Simulation summary

PdPtS2 [No. 12] by r²SCAN+rVV10 → N(E) within ~0.2 eV of E_F 0.519 states/eV per atom
La2Ir2I [P63/mmc] by r²SCAN+rVV10 → N(E) within ~0.2 eV of E_F 0.664 states/eV per atom
MoZrSe2Te2, isolated sheet by MS2 → N(E) within ~0.2 eV of E_F 0.483 states/eV per atom, spin polarisation near the Fermi level 6.81 %, largest atomic spin magnetic moment 1.104 Bohr magnetons
Pb2RuSnO6 [No. 123] by PBE → N(E) within ~0.2 eV of E_F 0.341 states/eV per atom, spin polarisation near the Fermi level -7.86 %
ZrTaC2 [No. 166] by PBEsol → N(E) within ~0.2 eV of E_F 0.284 states/eV per atom, mean magnitude of the group velocity on the Fermi surface 7.233 10⁵ m/s
Nb2CuAl [No. 47], (001) biaxial strain, ε = -1% by r2SCAN → N(E) within ~0.2 eV of E_F 0.533 states/eV per atom, mean magnitude of the group velocity on the Fermi surface 4.226 10⁵ m/s, strain-induced change in total energy 2.720 meV atom⁻¹, average in-plane stress (σ_xx + σ_yy)/2 (tensile > 0) -2.748 GPa
Ni2AgSn [No. 216] by PBE → N(E) within ~0.2 eV of E_F 0.630 states/eV per atom, mean magnitude of the group velocity on the Fermi surface 5.640 10⁵ m/s
Ni3Zn2Al [No. 123] by WC → N(E) within ~0.2 eV of E_F 0.486 states/eV per atom
BiFeO3 [R3m] by PBE (remark: not the ground state) → N(E) within ~0.2 eV of E_F 0.566 states/eV per atom, largest atomic spin magnetic moment 3.131 Bohr magnetons [experiment: BiFeO3 (perovskite, R3c): ordered moment = 3.7 μB (for Fe, neutron diffraction)]
Ta2Nb3N5 [P-6m2], -2.4% biaxial strain in the (0001) plane by PBEsol → N(E) within ~0.2 eV of E_F 0.073 states/eV per atom, strain-induced change in total energy 32.37 meV atom⁻¹, average in-plane stress (σ_xx + σ_yy)/2 (tensile > 0) -20.86 GPa
cubic LaFeO3 [Pm-3m], at 4 GPa by WC → N(E) within ~0.2 eV of E_F 0.490 states/eV per atom, spin polarisation near the Fermi level -63.35 %
Ba2TiNbO6 [No. 123], (001) biaxial strain, ε = +1% by PBE → N(E) within ~0.2 eV of E_F 0.221 states/eV per atom, strain-induced change in total energy 2.608 meV atom⁻¹, average in-plane stress (σ_xx + σ_yy)/2 (tensile > 0) 3.206 GPa
body-centered cubic molybdenum, at 3 GPa by MS2 → N(E) within ~0.2 eV of E_F 0.585 states/eV per atom, mean magnitude of the group velocity on the Fermi surface 8.258 10⁵ m/s
Cu4MgSi [No. 187], at 10 GPa by r2SCAN → N(E) within ~0.2 eV of E_F 0.132 states/eV per atom
InNbO2S2 [No. 65] by LAK → N(E) within ~0.2 eV of E_F 0.189 states/eV per atom
LaAgO3 [No. 167], input structure in space group R-3c by PBE (remark: doubtful) → N(E) within ~0.2 eV of E_F 0.199 states/eV per atom
ThRu2Pb2 [No. 139] by MS2 → N(E) within ~0.2 eV of E_F 0.494 states/eV per atom
CsCl-type RhIn by LDA → N(E) within ~0.2 eV of E_F 0.545 states/eV per atom, mean magnitude of the group velocity on the Fermi surface 3.899 10⁵ m/s
FeCo2Ni [No. 123], (100) biaxial strain, ε_∥ = +1%, ε_⊥ = 0 by revTPSS → N(E) within ~0.2 eV of E_F 0.822 states/eV per atom, mean magnitude of the group velocity on the Fermi surface 3.420 10⁵ m/s, spin polarisation near the Fermi level -63.33 %, largest atomic spin magnetic moment 2.671 Bohr magnetons
Cu2SiO4 [No. 121] by PBE → N(E) within ~0.2 eV of E_F 0.447 states/eV per atom
marcasite chromium diantimonide by PBEsol → N(E) within ~0.2 eV of E_F 0.564 states/eV per atom, spin polarisation near the Fermi level -88.24 %, largest atomic spin magnetic moment 1.985 Bohr magnetons [experiment: ordered moment = 1.94 μB (marcasite, for Cr, neutron diffraction)]
ordered PtSn0.5Si0.5 [No. 31], (001) biaxial strain, ε_∥ = +2%, ε_⊥ = 0 by PBE → N(E) within ~0.2 eV of E_F 0.302 states/eV per atom
BaPd2PAs [No. 99] by r²SCAN+rVV10 → N(E) within ~0.2 eV of E_F 0.318 states/eV per atom
Sn4SiC3 [Pmm2], at 1 GPa by rVV10 → N(E) within ~0.2 eV of E_F 0.360 states/eV per atom